rhombohedral As1 In2 N1 [R3m] by DFT (LDA) => electronic density of states near the Fermi level (within about 0.2 eV) 0.182 states/eV per atom, mean magnitude of the group velocity on the Fermi surface 3.868 10⁵ m/s
orthorhombic As1 Bi1 Hg3 [Cmme], on the lattice of Cd3AsBi by AM05 (remark: doubtful: it relaxed to a cell whose proportions differ from the given one's by over 8%) => electronic density of states near the Fermi level (within about 0.2 eV) 0.479 states/eV per atom
trigonal Hf1 N3 Zr2 [P-3m1] by DFT-PBEsol => electronic density of states near the Fermi level (within about 0.2 eV) 0.300 states/eV per atom
VSnS4, sheet by DFT-PBEsol => electronic density of states near the Fermi level (within about 0.2 eV) 0.420 states/eV per atom, spin polarisation in the vicinity of the Fermi level 51.31 %, largest single-site spin moment (m_max) 0.697 μ_B
tetragonal Al5 Cu1 Ni3 Ru1 [P4mm] by DFT (LDA) => electronic density of states near the Fermi level (within about 0.2 eV) 0.328 states/eV per atom
Zr2CSn MAX phase, +0.75% biaxial strain in the (0001) plane by DFT (r2SCAN) => electronic density of states near the Fermi level (within about 0.2 eV) 0.367 states/eV per atom, total energy per atom referenced to zero strain 1.517 meV atom⁻¹, average in-plane normal stress (+ tensile, − compressive) 1.922 GPa
L10 NiPt by DFT (r2SCAN) => electronic density of states near the Fermi level (within about 0.2 eV) 0.997 states/eV per atom, mean magnitude of the group velocity on the Fermi surface 4.272 10⁵ m/s, spin polarisation in the vicinity of the Fermi level -61.83 %, largest single-site spin moment (m_max) 0.971 μ_B; vs experimental value: Ni0.5Pt0.5 (alloy, Fm-3m): ordered moment 0.28 μB (for Ni, magnetic diffuse neutron scattering)
fcc nickel by LDA (VWN) => electronic density of states near the Fermi level (within about 0.2 eV) 1.788 states/eV per atom, mean magnitude of the group velocity on the Fermi surface 2.702 10⁵ m/s, spin polarisation in the vicinity of the Fermi level -79.55 %, largest single-site spin moment (m_max) 0.619 μ_B; vs experimental value: ordered moment 0.62 μB (for Ni, neutron scattering)
Pt2Pd2GeSi3 [Pm], +4.5% shear strain between [100] and [010] by DFT-PBE => electronic density of states near the Fermi level (within about 0.2 eV) 0.261 states/eV per atom
rhombohedral Ca1 Hf1 O6 Ru2 [R32] by DFT-PBE => electronic density of states near the Fermi level (within about 0.2 eV) 0.502 states/eV per atom, spin polarisation in the vicinity of the Fermi level -65.37 %, largest single-site spin moment (m_max) 0.745 μ_B
InGaPSb [Cm] by DFT (LDA) (remark: doubtful) => electronic density of states near the Fermi level (within about 0.2 eV) 0.077 states/eV per atom
cubic Al1 Li2 Rh1 [F-43m] by DFT (r2SCAN) => electronic density of states near the Fermi level (within about 0.2 eV) 0.314 states/eV per atom, mean magnitude of the group velocity on the Fermi surface 8.282 10⁵ m/s
tetragonal C1 Fe1 Mn2 Sn1 [P4/mmm] by revPBE => electronic density of states near the Fermi level (within about 0.2 eV) 0.839 states/eV per atom, spin polarisation in the vicinity of the Fermi level -19.74 %, largest single-site spin moment (m_max) 1.624 μ_B
rhombohedral B1 Hf2 O1 [R-3m] by TPSS => electronic density of states near the Fermi level (within about 0.2 eV) 0.303 states/eV per atom, mean magnitude of the group velocity on the Fermi surface 6.565 10⁵ m/s
rhombohedral Mo1 Nb1 S4 [R3m], +1.6% uniaxial strain along [1-100], other dimensions held by PBE+D3(BJ) => electronic density of states near the Fermi level (within about 0.2 eV) 0.423 states/eV per atom, total energy per atom referenced to zero strain 2.473 meV atom⁻¹, uniaxial stress (+ tensile, − compressive) 3.176 GPa
orthorhombic O5 Ti1 W1 [Amm2], -2.4% biaxial strain in the (001) plane by vdW-DF-C09 (remark: doubtful) => electronic density of states near the Fermi level (within about 0.2 eV) 0.100 states/eV per atom
TiPt3Si3Ge [Pm], +2% uniaxial strain along [010] by DFT-PBEsol => electronic density of states near the Fermi level (within about 0.2 eV) 0.536 states/eV per atom
hexagonal Sc1 Zn3 [P63/mmc] by LDA (VWN) => electronic density of states near the Fermi level (within about 0.2 eV) 0.485 states/eV per atom
hexagonal Mo1 N2 Nb1 [P-6m2], +2% biaxial strain in the (0001) plane by PW91 => electronic density of states near the Fermi level (within about 0.2 eV) 0.483 states/eV per atom, mean magnitude of the group velocity on the Fermi surface 3.716 10⁵ m/s, total energy per atom referenced to zero strain 16.80 meV atom⁻¹, average in-plane normal stress (+ tensile, − compressive) 12.35 GPa
orthorhombic ordered In0.5Al0.5Sb [Amm2], +4.5% shear strain between [100] and [010] by PBE+D3(BJ) (remark: doubtful: it relaxed to a cell whose proportions differ from the given one's by over 8%) => electronic density of states near the Fermi level (within about 0.2 eV) 0.356 states/eV per atom, total energy per atom referenced to zero strain 4.197 meV atom⁻¹, shear stress component 1.231 GPa
hexagonal Sn1 Ti1 [P63mc] by DFT-PBEsol => electronic density of states near the Fermi level (within about 0.2 eV) 1.027 states/eV per atom, spin polarisation in the vicinity of the Fermi level 0.09 %, largest single-site spin moment (m_max) 0.879 μ_B
TaSTe [P-6m2] by optB88-vdW => electronic density of states near the Fermi level (within about 0.2 eV) 1.078 states/eV per atom
Zr2TiVSi4 [Pmm2] by optB88-vdW => electronic density of states near the Fermi level (within about 0.2 eV) 0.533 states/eV per atom
orthorhombic Au1 Co1 Si2 [Pmn21], -2.4% uniaxial strain along [100] by DFT-PBE => electronic density of states near the Fermi level (within about 0.2 eV) 0.367 states/eV per atom, total energy per atom referenced to zero strain 2.693 meV atom⁻¹, uniaxial stress (+ tensile, − compressive) -2.406 GPa
δ-tungsten carbide by RPBE => electronic density of states near the Fermi level (within about 0.2 eV) 0.140 states/eV per atom, Drude plasma energy ħω_p averaged over directions 3.197 eV, free-carrier plasma energy in the ab plane 3.199 eV, free-carrier plasma energy in the c direction 3.192 eV, ρ0λ averaged over transport directions 26.27 10⁻¹⁶ Ω m², (ρλ)_ab 25.20 10⁻¹⁶ Ω m²
hexagonal Ir6 Nb1 W1 [P-6m2], -1% uniaxial strain along [0001] by revPBE => electronic density of states near the Fermi level (within about 0.2 eV) 0.434 states/eV per atom
tetragonal Au2 Mn1 [I4/mmm] by DFT-PBEsol => electronic density of states near the Fermi level (within about 0.2 eV) 0.332 states/eV per atom, mean magnitude of the group velocity on the Fermi surface 7.853 10⁵ m/s, spin polarisation in the vicinity of the Fermi level -4.65 %, largest single-site spin moment (m_max) 3.897 μ_B; vs experimental value: ordered moment 3.6 μB (powder, for Mn, 0 K, neutron diffraction)
orthorhombic C1 Cr1 N2 W2 [Amm2], +1% uniaxial strain along [100] by DFT-PBEsol => electronic density of states near the Fermi level (within about 0.2 eV) 0.478 states/eV per atom, total energy per atom referenced to zero strain 2.538 meV atom⁻¹, uniaxial stress (+ tensile, − compressive) 8.619 GPa
tetragonal ordered W0.5Mo0.5Ge0.5Si1.5 [P4mm] by DFT-PBE => electronic density of states near the Fermi level (within about 0.2 eV) 0.092 states/eV per atom
monoclinic ordered Si0.5Sn0.5 [Cm], +1.5% uniaxial strain along [010], other dimensions held by DFT-PBE => electronic density of states near the Fermi level (within about 0.2 eV) 0.067 states/eV per atom, total energy per atom referenced to zero strain 1.790 meV atom⁻¹, uniaxial stress (+ tensile, − compressive) 1.531 GPa
tetragonal Ba2 F2 Fe2 O1 S2 [I4/mmm], -3.6% uniaxial strain along [001], other dimensions held by DFT-PBEsol (remark: doubtful: the average over energy may be far from the value at the Fermi level itself, and can even change the other way) => electronic density of states near the Fermi level (within about 0.2 eV) 0.495 states/eV per atom, spin polarisation in the vicinity of the Fermi level -26.39 %
VPtNi [Pmmm], -1.5% biaxial strain in the (001) plane by DFT (r2SCAN) => electronic density of states near the Fermi level (within about 0.2 eV) 0.723 states/eV per atom